Formula, Space group, Case, Method, Remark, Calculated smallest direct gap [eV], expt.
Si2GeN4, P21/m, "(010) surface, 4.4 Å film", hybrid DFT (HSE06), -, 1.877, -
rhombohedral zinc selenide (ZnSe), R3m, -, DFT (r2SCAN), -, 1.891, "ZnSe (zincblende, F-43m): band gap 2.7 eV (298 K)"
In2Po5, C2/m, "sheet, 2 layers", r²SCAN+D4, -, 1.175, -
orthorhombic LaBiO3(100) slab, Pnma, 12.9 Å thick film, hybrid DFT (HSE06), -, 3.504, -
cubic Sr2RuH6(110) slab, Fm-3m, 10.6 Å thick film, hybrid DFT (HSE06), -, 3.025, -
monoclinic Ag4SiSe4(010) slab, Cm, 17.6 Å thick film, HISS, -, 1.342, -
tetragonal ordered Mg0.5Zn0.5O, P4/nmm, -, DFT (LDA), -, 3.022, "Mg0.5Zn0.5O (alloy, P63mc): band gap 4.5 eV (film)"
monoclinic Na2Tl3Br5(100) slab, C2/m, 12.7 Å thick film, DFT (PBEsol), -, 2.794, -
SrNbNO2, I4cm, "(100) surface, 5.5 Å film", hybrid DFT (HSE06), -, 3.660, "bulk SrNbNO2 (perovskite, I4/mcm): band gap 1.8 eV (powder, UV-vis diffuse reflectance spectroscopy)"
tetragonal copper cadmium germanium sulfide (Cu2CdGeS4), I-42m, "(100) surface plane, 13.6 Å thick film", hybrid DFT (HSE06), -, 1.671, "bulk Cu2CdGeS4 (orthorhombic, Pmn21): band gap 2.05 eV"
hexagonal Rb2KAs(11-20) slab, P63/mmc, 14.6 Å thick film, hybrid DFT (HSE06), -, 0.263, -
orthorhombic Pb3Sn2SeTe4, Imm2, -, hybrid DFT (HSE06), -, 0.576, -
KBa2BiO5, Immm, "(100) surface, 8.6 Å film", vdW-DF3-opt2, -, 1.451, -
tetragonal ordered MgS0.2Te0.8(100) slab, I-4m2, 9.0 Å thick film, optB86b-vdW, "doubtful: the cells may differ in a second way, such as a distortion that only some of them made, so their differences needn't come from the stated change", 2.376, -
tetragonal CsMgBi(100) slab, P4/nmm, 7.5 Å thick film, DFT (PBEsol), -, 0.511, -
tetragonal TlAlPo2(101) slab, I4/mcm, 5.4 Å thick film, hybrid DFT (HSE06), -, 1.609, -
rhombohedral Li3CuCl4(11-20) slab, R3m, 7.6 Å thick film, HLE16, -, 4.632, -
Cd5S3Te2, Imm2, "(100) surface, 6.5 Å film", HISS, -, 2.864, -
ceria (CeO2), -, "(111) surface plane, 9.3 Å thick film", mTASK, -, 2.594, "bulk CeO2 (fluorite, Fm-3m): smallest direct gap 3.37 eV (powder, diffuse reflectance)"
monoclinic zirconium tetrafluoride (ZrF4), P21/c, -, WC, -, 5.513, -
orthorhombic ordered CdSe0.2Te0.8(100) slab, Imm2, 9.1 Å thick film, hybrid DFT (HSE06), -, 2.182, "bulk CdSe0.2Te0.8 (alloy, F-43m): band gap 1.43 eV (photoluminescence)"
orthorhombic strontium tellurate (SrTeO4), Pbcn, -, DFT (r2SCAN), -, 3.200, -
beta-lead dioxide(100) slab, P42/mnm, 5.0 Å thick film, DFT (r2SCAN), -, 1.210, -
Ga3PAs2, Cmc21, "(010) surface, 10.2 Å film", HSE12, -, 2.121, -